First-principles data

WC run on α-calcium finished: volume per atom = 40 Å³ per atom [experiment: volume = 43.93 Å³/atom (298 K, diffraction)]
PBEsol run on RhCuAl2 in Fm-3m finished: volume per atom = 13 Å³ per atom
EAM (force field) run on 4H-Au in P63/mmc finished: volume per atom = 17 Å³ per atom [experiment: Au (Fm-3m): volume = 16.96 Å³/atom (diffraction)]
PET-OMat-S (machine-learned potential) run on calcium fluoride (CaF2) in Fm-3m, under 8 GPa finished: volume per atom = 13 Å³ per atom [experiment: CaF2 (Fm-3m) at ambient pressure: volume = 13.50 Å³/atom (100 K, diffraction)]
MACE-MPA-0 (machine-learned potential) run on TiNbN2 in P-6m2 finished: volume per atom = 10 Å³ per atom
LDA run on barium (Ba) in Im-3m, under 1.5 GPa finished: volume per atom = 45 Å³ per atom [experiment: Ba (Im-3m) at ambient pressure: volume = 63.44 Å³/atom (300 K, diffraction)]
PBEsol run on double perovskite barium indium tantalate finished: volume per atom = 14 Å³ per atom
PBEsol run on TiWIrAl in F-43m finished: volume per atom = 15 Å³ per atom
r²SCAN run on YAuGe in P63mc finished: volume per atom = 21 Å³ per atom [experiment: volume = 20.52 Å³/atom (diffraction)]
PBE run on wurtzite magnesium selenide finished: volume per atom = 27 Å³ per atom
LDA run on Hg2TeS in P-4m2 finished: volume per atom = 29 Å³ per atom
PBE+D3(BJ) run on Na2HgO2 in I4/mmm, -4.5% biaxial strain in the (001) plane finished: volume per atom = 14 Å³ per atom [experiment: unstrained Na2HgO2 (I4/mmm): volume = 15.58 Å³/atom (diffraction)]
PBE run on LaAl2Ga2 in P-3m1 finished: volume per atom = 23 Å³ per atom
LDA run on fcc rhenium finished: volume per atom = 14 Å³ per atom [experiment: Re (P63/mmc): volume = 14.71 Å³/atom (diffraction)]
PBE run on B2 RuAl in Pm-3m finished: volume per atom = 14 Å³ per atom [experiment: volume = 13.39 Å³/atom (diffraction)]
PBE run on rock-salt lead selenide, -1% axial strain in the [001] direction finished: volume per atom = 30 Å³ per atom [experiment: unstrained PbSe (Fm-3m): volume = 28.71 Å³/atom (diffraction)]